First-principles data

| crystal | space group | case | theory | remark | result | measured |
|---|---|---|---|---|---|---|
| As2S3 | R-3c | - | PBEsol | - | volume 21.6 Å^3/atom | As2S3 (P21/c): volume 23.38 Å³/atom (diffraction) |
| Al2BAs3 | Imm2 | +0.75% shear strain between [001] and [100] | GW (G0W0@r2SCAN) | - | calculated energy gap 1.49 eV | - |
| trigonal VZrN₂ | P3m1, trigonal | - | LAK | - | electronic density of states near the Fermi level (within about 0.4 eV) 0.569 states/eV per atom | - |
| orthorhombic LaCa₃Te₄ | Cmmm, orthorhombic | constrained to the Ca₃LaSe₄ lattice | PBEsol | - | electronic density of states near the Fermi level (within about 0.2 eV) 0.218 states/eV per atom | - |
| MnRh3Ga2 | P-3m1 | spins parallel | WC | - | maximum site-projected spin moment 3.577 Bohr magnetons | - |
| rhombohedral WPd₃Se₅ | R3, rhombohedral | - | PBEsol | - | calculated energy gap 0.00 eV | - |
| MgSnBi2 | I-42d | at 3 GPa | PBEsol | - | volume 34.5 Å^3/atom | - |
| orthorhombic Ni₂RuCo | Pmm2, orthorhombic | P4mm ordered phase | PBEsol | - | electronic density of states near the Fermi level (within about 0.4 eV) 1.459 states/eV per atom; spin polarization near the Fermi level -21.41 %; maximum site-projected spin moment 1.156 Bohr magnetons; ΔE vs. Pmm2 order 1.389 meV per atom | - |
| ScAgOSe | P4/nmm | - | PBEsol+SOC | - | electron effective mass 0.22 mₑ | - |
| orthorhombic Pb₅Se₄Te | Immm, orthorhombic | - | r²SCAN | doubtful | electron effective mass 0.16 mₑ | - |
| monoclinic C₅H₅Cl₃Ti | P2₁/m, monoclinic | - | DD-RSH-CAM | - | calculated minimum direct band gap 5.670 eV | - |
| triclinic C₁₀H₁₀Cl₂HgN₆O₂ | P1̄, triclinic | under 0.5 GPa | optPBE-vdW | - | volume 11.1 Å^3/atom | C10H10Cl2HgN6O2 (P-1) at ambient pressure: volume 11.54 Å³/atom (298 K, diffraction) |
| orthorhombic GeClI | Pnma, orthorhombic | constrained to the SnClI lattice | GLLB-SC | doubtful | directionally averaged hole effective mass (harmonic mean) 0.994 mₑ | - |
| cubic Zn₃PdBa | Pm3̄m, cubic | under 2 GPa | HSE06 | - | electronic density of states near the Fermi level (within about 0.2 eV) 0.332 states/eV per atom | - |
| wurtzite SiGe | - | - | HSE06 | - | calculated energy gap 1.00 eV | Si0.5Ge0.5 (alloy, amorphous): optical gap 1.45 eV (film, hydrogenated a-Si,Ge:H, about 50 at.% Ge, glow discharge, Tauc plot) |
| monoclinic TiAlLaO₅ | C2/c, monoclinic | constrained to the LaAlSiO₅ lattice | PBEsol | - | onset energy of strong light absorption (abs. coeff. 10/μm) 4.628 eV; reflectance (589 nm) 15.00 %; RI at 589 nm 2.264; imaginary refractive index (589 nm) 0.000; RI at 193 nm 2.426; imaginary refractive index (193 nm) 1.202 | - |
| trigonal Mo₃TiS₂Te₆ | P3m1, trigonal | - | r2SCAN+rVV10 | - | lattice constant a 3.480 Å; lattice parameter c 27.42 Å; D_calc 6.731 g/cm3; mean nearest-neighbour (NN) spacing 2.638 Å; min. Te–1NN distance 2.709 Å; maximum first-shell Te–neighbour separation r_max 2.740 Å | - |
| trigonal In₂Au₃PdCa₂ | P3m1, trigonal | -1% (0001) biaxial strain | TM | - | electronic density of states near the Fermi level (within about 0.2 eV) 0.481 states/eV per atom | - |
| tetragonal AgIr₈ | I4/mmm, tetragonal | - | PBEsol | without LO-TO splitting | highest Γ-point phonon frequency 196 cm-1 | - |
| tetragonal Mo₆Ta | I4/mmm, tetragonal | - | HSE06 | - | calculated energy gap 0.00 eV | - |
| Cd2Al3 | P-3m1 | - | r²SCAN | - | D_calc 4.769 g/cm3; mean nearest-neighbour (NN) spacing 2.770 Å; lattice constant a 4.407 Å; lattice parameter c 6.330 Å; average Cd-site bond length (8 nearest neighbors) 2.887 Å | - |
| cubic VKCs₂Cl₆ | Fm3̄m, cubic | - | PBEsol | - | ΔEf -1.77 eV/atom | - |
| hexagonal SnNb₄C₃ | P6₃/mmc, hexagonal | - | PET-OMAD-S (machine-learned potential) | - | ΔEf -0.59 eV/atom | - |
| tetragonal MoCrTi₂ | P4/mmm, tetragonal | - | r²SCAN | - | ΔEf 0.00 eV/atom | - |